Calculated properties

r2SCAN+SOC predicts that the (110) surface of Ti5Mo [P-1] (10.5 Å film) has a theoretical band gap of 0.00 eV.
BEEF-vdW predicts that the neutral point defect v_Ti in Zr4TiNbN6 [P3m1, trigonal] (48-atom cell) has a density of states within about 0.4 eV of the Fermi level of 0.342 states/eV per atom.
HSE06 hybrid DFT predicts that HfZrSi4C6 [Cm, monoclinic] has a shear modulus (Hill average) of 74.86 GPa, a Young's modulus (Hill average) of 199.2 GPa, an energy of mixing from ZrSi2C3 and HfSi2C3 in the Imm2 structure of 0.442 meV/atom, a Poisson's ratio (Hill average) of 0.330, a longitudinal speed of sound in a polycrystal of 7.509 km/s and a transverse speed of sound in a polycrystal of 3.779 km/s.
r2SCAN meta-GGA predicts that the point defect Re_Ni in wolframite-type NiMoO4 (1 in 4) (remark: not the ground state) has a theoretical widest gap near the Fermi level of 0.276 eV and a theoretical gap between filled and empty levels of 0.000 eV. As measured, undoped NiMoO4 (P2/c) has a band gap of 1.7 eV (polycrystal, 295 K, optical reflectance edge).
r2SCAN+D4 predicts that SrBiO2Cl(010) [P21/m, monoclinic] (8.4 Å film) has an electron affinity of 2.03 eV.
BEEF-vdW gives Co3Al2B2(100) [Cmmm, orthorhombic] (5.8 Å film) (remark: doubtful: it includes the strain energy of another functional's geometry) a surface energy of 2.77 J/m2.
SevenNet-0+D3(BJ) (machine-learned potential) predicts that the (001) surface of RhAsTe [P213] (6.2 Å film) has a surface energy of 1.03 J/m2.
PET-MAD-S 1.6+D3(BJ) (machine-learned potential) gives Mg4Te3S [Amm2, orthorhombic] an energy of formation of -1.15 eV/atom.
rev-vdW-DF2 gives a two-dimensional structure of HfZr2S6 [P-31m, trigonal] (2 layers) a cleavage energy of 0.33 J/m2.
PBEsol+DMFT predicts that the point defect Fe_Mn in betaII-Li2MnSiO4 (1 in 4) has a largest lasting moment of a d shell in the paramagnet of 4.837 μB and a largest instantaneous moment of a d shell of 4.853 μB.
r2SCAN meta-GGA gives TaRh2Al(100) [I4/mmm, tetragonal] (10.1 Å film) a mean distance to the nearest neighbour of 2.649 Å, a distance between the film's outermost nuclei of 8.383 Å and a shortest distance between two atoms of 2.572 Å.
PET-OMAD-S (machine-learned potential) predicts that HgSnS [P3m1, trigonal] has a shear modulus (Hill average) of 9.73 GPa, a Young's modulus (Hill average) of 26.61 GPa, an elastic constant C11 of 50.18 GPa, an elastic constant C12 of 22.69 GPa, an elastic constant C13 of 28.07 GPa and an elastic constant C33 of 43.27 GPa.
HSE06 hybrid DFT predicts that the point defect Ti_Y in YAlO3 [R-3c, rhombohedral] (1 in 8) (remark: doubtful) has a theoretical widest gap near the Fermi level of 3.050 eV.
HSE06 hybrid DFT gives SrIrNiZn(11-20) [R3m, rhombohedral] (4.2 Å film) a density of states within about 0.2 eV of the Fermi level of 0.405 states/eV per atom.
rVV10 gives a two-dimensional structure of PdSeO3 [C2/m, monoclinic] (1 layer) an electron affinity of 4.62 eV.
HSE06 hybrid DFT predicts that the (100) surface of Sn2HgS3 [I4/mmm] (8.1 Å film) has a theoretical band gap of 1.93 eV.
TASK predicts that rutile WO2 [P42/mnm, tetragonal] (remark: doubtful) has a density of states within about 0.2 eV of the Fermi level of 0.245 states/eV per atom.
DFT (PBEsol) predicts that BeCd3S2Te2(11-20) [R3m, rhombohedral] (10.5 Å film) has a surface energy of 0.27 J/m2.
HSE06 hybrid DFT gives NbV5 [P2/m, monoclinic] a density of states within about 0.4 eV of the Fermi level of 1.140 states/eV per atom.
r2SCAN+D4 gives Mg3SSe2 [Immm, orthorhombic] a theoretical band gap of 2.70 eV.
AM05 predicts that GeSe2 [P3121, trigonal] (remark: doubtful: it includes the strain energy of another functional's geometry) has an energy of formation of -0.16 eV/atom. Measurements on GeSe2 (phase not stated) find a formation enthalpy of -93.2 kJ/mol, or -0.32198 eV/atom (298.15 K).
r2SCAN meta-GGA gives Au4Si(100) [C2221, orthorhombic] (11.7 Å film) a surface energy of 1.08 J/m2.
r2SCAN meta-GGA gives Li substituting for Al in chalcopyrite AgAlS2 [I-42d] (1 in 10) a lattice constant a of 5.706 Å, a lattice constant c of 10.44 Å, a mean distance from the doped site to its 4 nearest neighbours of 2.369 Å and a change in volume per atom of 0.080 %.
r2SCAN meta-GGA gives Y2HfO5(001) [Cmcm, orthorhombic] (5.4 Å film) a surface energy of 1.51 J/m2.
HISS predicts that Mg2Cd2STe3 [Cm, monoclinic] has a mean electron mass of 0.19 m_e.
HSE06 hybrid DFT gives Mg3Au2In(101) [P4/mmm, tetragonal] (6.3 Å film) a work function of 3.90 eV.
HSE06 hybrid DFT gives the neutral point defect v_Cs in Cs2NaCrF6 [Fm-3m, cubic] (40-atom cell) a net spin moment of the cell of 11 μB and a largest spin moment on one atom of 2.402 μB.
r2SCAN+D3(BJ) predicts that a sheet of CdI2-type CaI2 [P-3m1] (2 layers) has an electron affinity of 2.74 eV.
HSE12s predicts that a two-dimensional structure of Ge4Se3Te [P21/m, monoclinic] (2 layers) has a theoretical smallest direct gap of 1.472 eV.
DFT-LDA gives the (10-10) surface of Y3PdIn2Al3 [P-62m] (18.5 Å film) a work function of 3.27 eV.
HSE06 hybrid DFT gives Ni3In4(110) [C2/m, monoclinic] (11.6 Å film) a work function of 4.05 eV.
r2SCAN meta-GGA predicts that the neutral point defect Rh_Co in RhCoAl2 [Fm-3m, cubic] (32-atom cell) (remark: doubtful) has a density of states within about 0.4 eV of the Fermi level of 0.352 states/eV per atom.